Calculated properties

formula, symmetry, case, method, result, lab value
MgWSe4, "P2/c, No. 13", -, r2SCAN, density 6.112 g/cm³; mean distance to the nearest neighbour 2.458 Å; lattice constant a 5.935 Å; lattice constant b 7.597 Å; lattice constant c 6.315 Å; β of the conventional cell 90.63 °, -
PbAl2SnO6, "Amm2, No. 38", -, r2SCAN, density 6.995 g/cm³; mean distance to the nearest neighbour 1.911 Å; lattice constant a 3.410 Å; lattice constant b 7.416 Å; mean distance from Al to its 5 nearest neighbours 1.859 Å, -
Ba3La2Y2O9, "R3, No. 146", -, r2SCAN, density 5.690 g/cm³; mean distance to the nearest neighbour 2.365 Å; lattice constant a 6.213 Å; lattice constant c 26.50 Å; mean distance from Y to its 6 nearest neighbours 2.290 Å; mean distance from La to its 6 nearest neighbours 2.446 Å, -
VRh3, "Pm-3m, No. 221", -, PBEsol, density 11.28 g/cm³; mean distance to the nearest neighbour 2.655 Å; lattice constant a 3.755 Å; mean distance from the Rh site to its 12 nearest neighbours 2.655 Å, a = 3.795 Å (diffraction)
ordered Ga0.25Al0.75, "C2/m, No. 12", -, r2SCAN, density 3.869 g/cm³; mean distance to the nearest neighbour 2.807 Å; lattice constant b 2.896 Å; lattice constant c 4.815 Å; β of the conventional cell 100.9 °; mean distance from the Ga site to its 12 nearest neighbours 2.841 Å, -
Ga4N2PAs, "P-42m, No. 111", -, r2SCAN, density 5.377 g/cm³; mean distance to the nearest neighbour 2.121 Å; lattice constant a 5.044 Å; lattice constant c 5.011 Å; mean distance from the Ga site to its 4 nearest neighbours 2.188 Å, -
Sn5SSe2Te2, "R3m, No. 160", -, PBEsol, density 6.267 g/cm³; mean distance to the nearest neighbour 2.983 Å; lattice constant a 4.278 Å; lattice constant c 52.10 Å; mean distance from the Sn site to its 6 nearest neighbours 3.022 Å, -
Heusler ZrPd2Al, -, (001) plane strained biaxially by +3%, r2SCAN, density 8.165 g/cm³; mean distance to the nearest neighbour 2.799 Å; shortest distance from Pd to its first shell of neighbours 2.799 Å; longest distance from Pd to its first shell of neighbours 2.799 Å; strain normal to the (001) plane -4.200 %, -
In2Ga2SbN5, R3m, -, r2SCAN, density 6.522 g/cm³; mean distance to the nearest neighbour 2.044 Å; lattice constant a 3.361 Å; lattice constant c 43.78 Å; mean distance from the Sb site to its 4 nearest neighbours 2.302 Å, -
TaGeSi, "F222, No. 22", -, r2SCAN, density 10.13 g/cm³; mean distance to the nearest neighbour 2.567 Å; lattice constant a 4.864 Å; lattice constant b 8.694 Å; lattice constant c 8.735 Å; mean distance from the Ta site to its 10 nearest neighbours 2.771 Å, -
PbMg2ZnSeTe3, "Amm2, No. 38", -, r2SCAN, density 5.989 g/cm³; mean distance to the nearest neighbour 2.751 Å; lattice constant a 4.285 Å; lattice constant b 11.44 Å; lattice constant c 8.854 Å; mean distance from the Pb site to its 4 nearest neighbours 3.073 Å, -
MgYLu2O, "P4/mmm, No. 123", -, r2SCAN, density 7.480 g/cm³; mean distance to the nearest neighbour 2.555 Å; lattice constant a 4.693 Å; lattice constant c 4.829 Å; mean distance from the Lu site to its 2 nearest neighbours 2.347 Å, -
PdNi2AgSn2, "Cmmm, No. 65", -, r2SCAN, density 8.835 g/cm³; mean distance to the nearest neighbour 2.624 Å; lattice constant a 5.480 Å; lattice constant b 9.290 Å; lattice constant c 4.202 Å; mean distance from the Sn site to its 8 nearest neighbours 2.725 Å, -
Ti2ZnSn, "I-4m2, No. 119", -, r2SCAN, density 6.678 g/cm³; mean distance to the nearest neighbour 2.784 Å; lattice constant a 3.937 Å; lattice constant c 8.977 Å; mean distance from the Zn site to its 12 nearest neighbours 2.918 Å, -
SnHf3O8, "Immm, No. 71", -, r2SCAN, density 8.681 g/cm³; mean distance to the nearest neighbour 2.075 Å; lattice constant a 6.434 Å; lattice constant b 6.803 Å; lattice constant c 6.837 Å; mean distance from the Hf site to its 6 nearest neighbours 2.088 Å, -
Si2Ge3, Imma, -, r2SCAN, density 4.211 g/cm³; mean distance to the nearest neighbour 2.397 Å; lattice constant a 3.943 Å; lattice constant b 3.945 Å; lattice constant c 27.79 Å; mean distance from the Si site to its 4 nearest neighbours 2.396 Å, -
TiSn3Te8, "P2/m, No. 10", -, rVV10, density 6.109 g/cm³; mean distance to the nearest neighbour 2.970 Å; lattice constant a 6.050 Å; lattice constant b 4.223 Å; lattice constant c 15.18 Å; β of the conventional cell 93.16 °, -
PbFe2S4, "I4/m, No. 87", -, HSE06, density 4.444 g/cm³; mean distance to the nearest neighbour 2.360 Å; lattice constant a 7.631 Å; mean distance from the Pb site to its 12 nearest neighbours 3.642 Å, -
CuHfSn, "P63mc, No. 186", -, r2SCAN, density 10.88 g/cm³; mean distance to the nearest neighbour 2.681 Å; lattice constant a 4.447 Å; lattice constant c 6.428 Å; mean distance from the Hf site to its 14 nearest neighbours 3.065 Å, "a = 4.437, c = 6.387 Å (polycrystal, powder X-ray diffraction)"
ZrNb3C3, "R3m, No. 160", -, r2SCAN, density 7.400 g/cm³; mean distance to the nearest neighbour 2.227 Å; lattice constant a 3.177 Å; lattice constant c 31.27 Å; mean distance from the Zr site to its 3 nearest neighbours 2.228 Å, -
Mo3W5, C2, -, r2SCAN, density 15.85 g/cm³; mean distance to the nearest neighbour 2.735 Å; lattice constant a 5.470 Å; lattice constant b 8.949 Å; lattice constant c 5.479 Å; β of the conventional cell 109.4 °, -
RbKCd2Cl4Br2, "I4/mmm, No. 139", -, HSE06, density 3.576 g/cm³; mean distance to the nearest neighbour 2.860 Å; lattice constant a 7.386 Å; lattice constant c 11.08 Å; mean distance from K to its 12 nearest neighbours 3.769 Å; mean distance from Rb to its 12 nearest neighbours 3.769 Å, -
CaCuP, "P63/mmc, No. 194", -, r2SCAN, density 4.054 g/cm³; mean distance to the nearest neighbour 2.560 Å; lattice constant a 4.014 Å; lattice constant c 7.901 Å; mean distance from the Ca site to its 6 nearest neighbours 3.045 Å, "a = 4.056, c = 7.805 Å (powder XRD)"
Ta2CrFe, "Fm-3m, No. 225", (001) plane strained biaxially by +1%, r2SCAN, density 13.50 g/cm³; mean distance to the nearest neighbour 2.658 Å; shortest distance from Ta to its first shell of neighbours 2.658 Å; longest distance from Ta to its first shell of neighbours 2.658 Å; strain normal to the (001) plane -0.508 %, -